compound	space group	system	method	remark	result	measured
TiPtGa	#194	-	DFT (r2SCAN)	-	lattice constant a 4.376 Å; lattice constant c 5.511 Å; density 11.37 g/cm³; mean distance to the nearest neighbour 2.603 Å	-
Y₂O₂Te	#139	+2% biaxial strain in the (110) plane	hybrid DFT (HSE06)	doubtful	mean electron mass 1.30 electron masses	-
Hf₄VSSe₉	#156	-	rVV10	-	volume 24.5 Å³ per atom	-
CO₂	#136	at 1 GPa	DFT-LDA	-	volume 11.4 Å³ per atom	CO2 (Pa-3) at ambient pressure: volume 14.82 Å³/atom (150 K, diffraction)
TaNi₇	#225	-3% uniaxial strain along [110]	r2SCAN-L	doubtful	spin polarisation near the Fermi level -48.23 %; largest spin moment on one atom 0.738 μB	-
AsOF	#4	started as P1	HSE06+D3(BJ)	-	energy of formation -1.64 eV per atom	-
In₃P₂As	#115	P-4m2 order with 22% unlike pairs	SCAN+rVV10	doubtful: it includes the strain energy of another functional's geometry	energy of formation -0.30 eV per atom	-
BaCaHgP₂	#36	-	PET-OMat-S (machine-learned potential)	without LO-TO splitting	top optical phonon 249 cm⁻¹	-
CdBH₅	#15	-1.5% biaxial strain in the (001) plane, other dimensions held	DFT (r2SCAN)	-	mean electron mass 0.60 electron masses	-
MgZnHg₄Se₆	#8	-	DFT (PBEsol)	-	energy of formation -0.43 eV per atom	-
Ba₅Hf₄O₁₃	#139	-2% uniaxial strain along [001]	CHGNet 0.3.0 (machine-learned potential)	-	volume 15.5 Å³ per atom	-
ScRuZn₅	#123	-	DFT (r2SCAN)	-	theoretical band gap 0.00 eV	-
MoCoSi	#216	-	DFT (PBEsol)	-	lattice constant a 5.491 Å; density 7.342 g/cm³; mean distance to the nearest neighbour 2.377 Å	-
MgPbSSe	#160	-	PET-OMAD-S (machine-learned potential)	-	volume 22.8 Å³ per atom	-
MoTe2	P-6m2	at 2 GPa	GW (G₀W₀@PBEsol)	-	theoretical smallest direct gap 1.367 eV; median energy of the optical transitions 3.578 eV	MoTe2 (P63/mmc) at ambient pressure: smallest direct gap 1.06 eV (spectroscopic ellipsometry)
Cs₂RbFeF₆	#87	spins alternating (001) planes	hybrid DFT (HSE06)	-	theoretical band gap 5.12 eV	-
Fe₃Ni	#71	at 8 GPa	DFT (PBEsol)	-	theoretical band gap 0.00 eV	-
SrWF6	Fm-3m	-	DFT (PBEsol)	-	energy of formation -2.87 eV per atom	-
simple cubic Si	-	+2.25% biaxial strain in the (001) plane	DFT (r2SCAN)	doubtful: the k-mesh, or the interpolation on it, may be too coarse	volume 16.7 Å³ per atom	unstrained Si (Fd-3m): volume 20.02 Å³/atom (diffraction)
Zr4O2SbS	P-6m2	+2.25% shear strain between [0001] and [1-100]	v2-sregTM	-	density of states within about 0.2 eV of the Fermi level 0.500 states/eV per atom	-
Co₄CuIn₃	#156	-	SOGGA11	-	volume 16.4 Å³ per atom	-
monoclinic YNbO₄	-	+2.25% shear strain between [100] and [010]	hybrid DFT (HSE06)	-	mean distance to the nearest neighbour 1.941 Å; shortest distance from O to its first shell of neighbours 1.840 Å; longest distance from O to its first shell of neighbours 1.912 Å	-
CuSnSb	#156	-	r2SCAN-L	-	density of states within about 0.2 eV of the Fermi level 0.394 states/eV per atom; mean Fermi velocity 8.711 10⁵ m/s	-
TaMnIrNi	Pmmm	-	DFT (PBEsol)	-	density 15.33 g/cm³; mean distance to the nearest neighbour 2.636 Å; lattice constant a 3.721 Å; lattice constant b 3.734 Å; lattice constant c 3.794 Å; mean distance from the Ta site to its 12 nearest neighbours 2.652 Å	-